First-principles data

Calculations on SrZr2NbN5 (Cmcm) with r²SCAN yield a heat of formation of -1.5 eV per atom.
Calculations on BiRuF7 (P-1) with r2SCAN+rVV10 yield a heat of formation of -2.3 eV per atom.
Calculations on Bi2ZrO5 (P42/n) with r2SCAN+rVV10 yield a heat of formation of -2.2 eV per atom.
Calculations on Ba2CuSbO6 (Fm-3m) with r2SCAN+U yield a heat of formation of -2.1 eV per atom.
Calculations on Sr3AsN (Pnma) with r²SCAN yield a heat of formation of -1.1 eV per atom.
Calculations on CsVN2 (Fd-3m) with r2SCAN+rVV10 yield a heat of formation of -1.0 eV per atom.
Calculations on Sc3MgSi (I4/mcm) with r²SCAN yield a heat of formation of -0.3 eV per atom.
With r²SCAN, we obtain for W3N5 (Cm) a heat of formation of -0.5 eV per atom.
With r²SCAN, we obtain for WRe4OsC3 (P-6m2) a heat of formation of -0.1 eV per atom.
With r2SCAN+rVV10, we obtain for Ge3SiTe5 (P-3) a heat of formation of -0.1 eV per atom.
Calculations on LaZr3N5 (Cm) with r²SCAN yield a heat of formation of -1.7 eV per atom.
With r2SCAN+U, we obtain for KFeSiO4 (P21/c) a heat of formation of -2.4 eV per atom.
Calculations on Mg3Ga2O4 (P21/m) with r²SCAN yield a heat of formation of -2.3 eV per atom.
With r2SCAN+rVV10, we obtain for Ta2Bi2O (I4/mmm) a heat of formation of -0.7 eV per atom.
Calculations on Ti3N2 (R-3c) with r²SCAN yield a heat of formation of -1.6 eV per atom.
With r²SCAN, we obtain for Z-phase CrNbN a heat of formation of -0.8 eV per atom.
With r²SCAN, we obtain for K3SrF5 (P-6m2) a heat of formation of -3.2 eV per atom.
With r2SCAN+rVV10, we obtain for NiSnTe3 (P3) a heat of formation of -0.2 eV per atom.
Calculations on Be4SiN4 (Cm) with r²SCAN yield a heat of formation of -1.3 eV per atom.
Calculations on MgB12H12 (R-3) with r²SCAN yield a heat of formation of -0.3 eV per atom.
With r²SCAN, we obtain for Pd2AuGaO5 (P2/m) a heat of formation of -0.8 eV per atom.
With r2SCAN+rVV10, we obtain for Y2ScNi2Bi5 (P-4m2) a heat of formation of -0.6 eV per atom.
With r²SCAN, we obtain for layered hexagonal AlN a heat of formation of -1.5 eV per atom. When AlN (P63mc) is measured, the formation enthalpy is -318 kJ/mol, or -1.65 eV/atom (298 K, Kubaschewski thermochemical tables).
Calculations on Y3MnO6 (C2/m) with r2SCAN+U yield a heat of formation of -3.4 eV per atom.
Calculations on Na2UO4 (Fd-3m) with r2SCANh yield a heat of formation of -2.5 eV per atom. In the lab, Na2UO4 (β) shows a formation enthalpy of -450.2 kcal/mol (298 K).
Calculations on Mg2MnSnO6 (P-1) with r2SCAN+U+rVV10 yield a heat of formation of -2.4 eV per atom.
Calculations on CuCr2O4 (Pnma) with r2SCAN+U yield a heat of formation of -1.9 eV per atom. Measurements on CuCr2O4 (tetragonal, I41/amd) find a formation enthalpy of -1293.3 kJ/mol (298 K).
Calculations on BaCa2O3 (Cmcm) with r²SCAN yield a heat of formation of -2.7 eV per atom.
With r²SCAN, we obtain for Ho2In3 (P4/m) a heat of formation of -0.6 eV per atom.
Calculations on LaVS4 (P-1) with r2SCAN+rVV10 yield a heat of formation of -1.5 eV per atom.
With r²SCAN, we obtain for U2ZnGa3 (P63/mmc) a heat of formation of -0.3 eV per atom.
Calculations on La3O4 (P-31m) with r²SCAN yield a heat of formation of -3.5 eV per atom.